DFT results

PBE+U gives Li2Mn3AsO8 [C2/m, monoclinic] a length of lattice vector a of 10.07 Å, a lattice parameter b of 6.119 Å, a lattice parameter c of 6.087 Å and a cell angle beta (conventional cell) of 126.2 deg. r²SCAN predicts that CdSe [Fm-3m] has a shear modulus (VRH average) of 32.74 GPa, a VRH Young's modulus of 85.03 GPa, a c11 of 119.5 GPa, a c12 of 45.70 GPa, a c44 of 30.23 GPa and a Poisson's ratio (Voigt–Reuss–Hill average) of 0.298. As measured, CdSe (P63mc) has a shear modulus of 15.3 GPa, a Young's modulus of 42.17 GPa (polycrystal, 295 K, from pulse-echo speeds of sound) and a Poisson's ratio of 0.37.